Calculated properties

chromium disilicide (CrSi2) [P6422] / DFT-PBE / lattice constant a: 4.413 Å / lattice constant c: 6.372 Å / density: 5.014 g/cm³ / mean distance to the nearest neighbour: 2.476 Å [lab value: a = 4.422, c = 6.351 Å (hexagonal), density = 4910 kg/m³ (C40)]
W3MoO12 [Amm2], -1% [100] uniaxial strain / HSE06@PBE / computed band gap: 2.0 eV
Sc4Ir7Co [C2/m] / DFT-r2SCAN (remark: doubtful: it includes the strain energy of another functional's geometry) / energy of formation: -0.8 eV per atom
Sn2CGe [Cm] / PET-OMat-S (machine-learned potential) / volume: 22 Å³ per atom
TiGeO4 [Cmmm], (010) biaxial strain, ε = -0.5% / DFT-PBE / volume: 10 Å³ per atom
BiSbS3 [P21/m] / PET-OMAD-S+D3(BJ) (machine-learned potential) / bulk modulus: 42 GPa
CsRbPtCl3Br3 [R3m] / PET-MAD-S 1.6 (machine-learned potential) / volume: 32 Å³ per atom
SnSi2Ge3 [C222], (001) biaxial strain, ε = +1% / DFT-PBEsol (remark: doubtful: the gap is so narrow that the bands may be inverted) / mean electron mass: 0.13 electron masses
Ca4ZnO5 [I4/mmm], -1.5% uniaxial strain along [001] / DFT-PBE / volume: 13 Å³ per atom
galena (lead sulfide) / DFT-PBE / computed band gap: 0.5 eV [lab value: band gap = 0.39 eV (300 K)]
Hf2TaNbC4 [C2/m] / DFT-PBEsol / density of states within about 0.2 eV of the Fermi level: 0.293 states/eV per atom
GaB4P5 [Cm] / PET-OMat-S (machine-learned potential) (remark: without LO-TO splitting) / top optical phonon: 745 cm⁻¹
LiCo2GaO4 [C2/m], (001) biaxial strain, ε = +1% / DFT-PBEsol / longest distance from Li to its first shell of neighbours: 2.023 Å / strain normal to the (001) plane: -0.741 %
Mg3Sb2P4 [P-43m], (001) biaxial strain, ε = +3.6% / DFT-PBE / volume: 27 Å³ per atom
Sn3SiO8 [R-3], (10-10) biaxial strain, ε = -3% / rigid-ion Morse (force field) / volume: 10 Å³ per atom
InAlP2 [P-4m2], (001) plane strained biaxially by +1.6%, remaining dimensions unchanged / DFT-PBE / lowest optical phonon at the zone centre (negative if imaginary): 105.2 cm⁻¹
Ba2LaCr3O9 [C2] / PBE+U / volume: 12 Å³ per atom
Ti3TaO8 [P2/m] / DFT-PBE / mean distance from the Ta site to its 6 nearest neighbours: 2.005 Å
BaTaNO2 [P4/mmm] / DFT-r2SCAN / energy of formation: -2.6 eV per atom
NbFe6Ge6 [P6/mmm] / DFT-PBE / energy of formation: -0.2 eV per atom
CsAu3O2 [P-3m1] / DFT-PBE / mean electron mass: 1.30 electron masses
Nb2MnFe [P4/mmm], at the lattice parameters of V2MnFe / DFT-PBEsol / density of states within about 0.2 eV of the Fermi level: 0.771 states/eV per atom / mean Fermi velocity: 3.494 10⁵ m/s / spin polarisation near the Fermi level: 27.27 % / largest spin moment on one atom: 0.509 μB
Cr2HfTiN4 [P2/m] / DFT-PBEsol (remark: doubtful) / density of states within about 0.2 eV of the Fermi level: 0.254 states/eV per atom / spin polarisation near the Fermi level: -63.08 % / largest spin moment on one atom: 2.522 μB
Sr6GaN5 [P63/mcm], (0001) biaxial strain, ε = +1% / DFT-PBEsol / strain normal to the (0001) plane: -0.431 %
PdIrGeSi [Pmn21] / DFT-r2SCAN / computed band gap: 0.0 eV
ZrTiO4 [P21] / DFT (LDA) / energy of formation: -3.8 eV per atom [lab value: ZrTiO4 (alloy, Pbcn): formation enthalpy = -2024 kJ/mol (298 K, oxide-melt solution calorimetry)]
nickel fluoride (NiF2) [P42/mnm], at the lattice parameters of VF2 / RPBE / lowest optical phonon at the zone centre (negative if imaginary): 104.5 cm⁻¹
Ti2CoNi3Si6 [Amm2], uniaxially strained by +3% along [001], zero transverse strain / DFT-PBEsol / mean distance to the nearest neighbour: 2.357 Å / shortest distance from Ni to its first shell of neighbours: 2.352 Å / longest distance from Ni to its first shell of neighbours: 2.491 Å
Ga3AlAs3Sb [Amm2] / DFT-r2SCAN / energy of formation: -0.4 eV per atom
La3AlC [Pm-3m], +1.5% biaxial strain in the (001) plane / DFT-r2SCAN / density of states within about 0.2 eV of the Fermi level: 0.608 states/eV per atom
t-tellurium, +1.6% [11-20] uniaxial strain / r²SCAN+D3(BJ)-ATM / energy relative to the unstrained cell: 0.425 meV/atom / uniaxial stress, positive in tension: 0.244 GPa
Mo2Te3S, 2D slab, both in-plane lattice constants changed by +1.2% / Stillinger-Weber (force field) / energy relative to the unstrained cell: 3.106 meV/atom / mean in-plane stress, positive in tension: 1.154 N/m